DFT results

We ran rev-vdW-DF2 on rhombohedral VCu₂Cl₆ (space group R3, no. 146) and found that its maximum site-projected spin moment is 1.330 Bohr magnetons. We ran HSE on K3Tl2Br5 (space group I4/mmm) (remark: doubtful: it includes the strain energy of another functional's geometry) and found that its E_f is -1.6 eV atom⁻¹. We ran PET-MAD-S 1.6 (machine-learned potential) on orthorhombic CuInTlCl₂Br₂ (space group Cmmm, no. 65) and found that its E_f is -0.9 eV atom⁻¹. When BeGePSb (space group Cc) is calculated with HSE, the lowest optical phonon frequency at Γ (imaginary shown as negative) is 92.60 cm^-1. When tetragonal ZnCr (space group P4/mmm, no. 123) is calculated with optB88-vdW (remark: not the ground state; doubtful), the electronic DOS in a window of about ±0.2 eV centered on the Fermi energy is 0.717 states/eV per atom and the Fermi-surface average of vF is 3.551 10⁵ m/s. We ran r²SCAN on monoclinic SnHgAg₂STe₃ (space group Cm, no. 8) ((010)-plane biaxial strain: -0.8%) and found that its energy relative to the unstrained structure is 0.811 meV/atom and its mean in-plane normal stress in the tension-positive convention is -0.500 GPa. When monoclinic V₃SSe₅ (space group Cm, no. 8) (in the Mo₃SSe₅ lattice) is calculated with r²SCAN+D3(BJ), the calculated E_gap is 0.2 eV. When orthorhombic Al₆Cu₅Pt (space group Cmmm, no. 65) is calculated with MACE-MPA-0 (machine-learned potential) (remark: doubtful: it relaxed to a cell whose proportions differ from the given one's by over 8%), the E_f is -0.3 eV atom⁻¹. When L10 NiFe (space group P4/mmm) is calculated with LDA (VWN), the net magnetization is 1.5 μ_B/atom. When Fe0.5Ni0.5 (alloy, Fm-3m) is measured, the saturation moment per atom is 1.69 μB (experimental value quoted from Swartzendruber et al.). We ran GGA-PBEsol on C15 Ni₂Y (remark: without LO-TO splitting) and found that its top zone-centre optical mode is 264 cm^-1. When cubic Pd₂LuSb (space group Fm3̄m, no. 225) is calculated with HSE, the E_f is -1.1 eV atom⁻¹. When orthorhombic calcium pentafluoroaluminate (CaAlF₅) (space group Immm, no. 71) is calculated with GGA-PBEsol (remark: doubtful), the mh* (harmonic average over directions) is 7.156 m0. When rhombohedral WSSe (space group R3m, no. 160) is calculated with optB88-vdW, the atomic volume is 20 Å³ per atom. We ran r²SCAN on L12 Pd₃Cr ((001)-plane biaxial strain: -0.8%) and found that its atomic volume is 15 Å³ per atom. When cubic Ca₂C (space group Fm3̄m, no. 225) is calculated with HSE, the calculated minimum direct band gap is 0.831 eV. We ran r²SCAN+SOC on Nb3Ta2W3 (space group Immm) and found that its E_f is 0.0 eV atom⁻¹. When kotulskite (PdTe) (space group P63/mmc) (+1.5% shear strain between [1-100] and [0001]) is calculated with WC, the electronic DOS in a window of about ±0.2 eV centered on the Fermi energy is 0.492 states/eV per atom and the Fermi-surface average of vF is 5.830 10⁵ m/s. We ran r²SCAN on orthorhombic InAlGa₆SrBa (space group Imm2, no. 44) (+2% (010) biaxial strain, out-of-plane dimension fixed) (remark: doubtful) and found that its electronic DOS in a window of about ±0.4 eV centered on the Fermi energy is 0.295 states/eV per atom and its energy relative to the unstrained structure is 6.531 meV/atom. When rhombohedral strontium zincate (SrZnO₂) (space group R3̄m, no. 166) is calculated with HSE, the conduction-band effective mass is 0.53 m0. When Sr2ScO3F (space group P4/nmm) is calculated with WC, the conduction-band effective mass is 0.46 m0. When monoclinic HfCrNaTe₄ (space group Cm, no. 8) (opposite spins on successive (110) layers) is calculated with HISS (remark: doubtful: it includes the strain energy of another functional's geometry), the total energy with respect to the ferromagnetically initialized calculation is 22.12 meV per Cr atom. When tetragonal Ga₄Zn₂Rh₈MgLi (space group I4/mmm, no. 139) is calculated with MACE-MPA-0 (machine-learned potential), the atomic volume is 14 Å³ per atom. When rhombohedral CoNb₂W (space group R3̄m, no. 166) is calculated with PET-OMat-S (machine-learned potential) (remark: without LO-TO splitting), the top zone-centre optical mode is 232 cm^-1. We ran r²SCAN on tetragonal Pd₂TiZrSi₂ (space group P4̄m2, no. 115) and found that its C13 is 124.3 GPa, its C33 is 210.2 GPa, its C44 is 79.91 GPa, its νH is 0.319, its longitudinal wave velocity of the polycrystalline aggregate is 6.096 km s⁻¹ and its transverse acoustic velocity vT in polycrystalline form is 3.144 km s⁻¹.